First-principles data

hexagonal WO3 (space group P6/mmm) by PBEsol → cell volume per atom 15.0 A^3/atom; vs measured: volume = 14.99 Å³/atom (diffraction)
ordered BCl1.5I1.5 (space group Pm, #6), at 1.5 gigapascals by rVV10 → cell volume per atom 28.8 A^3/atom
Rh5Zn (space group P4/mmm, #123), +2.4% (001) biaxial strain by HSE06 → cell volume per atom 13.8 A^3/atom
BaSe3 (space group C2/m, #12) by r²SCAN → cell volume per atom 29.5 A^3/atom; vs measured: BaSe3 (P-421m): volume = 28.15 Å³/atom (diffraction)
AgIn2 (space group P63/mmc, #194) by PBEsol+D3(BJ) → cell volume per atom 20.7 A^3/atom; vs measured: AgIn2 (I4/mcm): volume = 22.17 Å³/atom (diffraction)
chalcopyrite LiInS2 by PET-OMAD-S (machine-learned potential) → cell volume per atom 22.4 A^3/atom; vs measured: LiInS2 (Pna21): volume = 22.43 Å³/atom (diffraction)
YNi2Al3 (space group P6/mmm, #191) by HSE06 → cell volume per atom 15.7 A^3/atom
In2Al2As3Sb (space group R3m, #160) by rev-vdW-DF2 → cell volume per atom 27.6 A^3/atom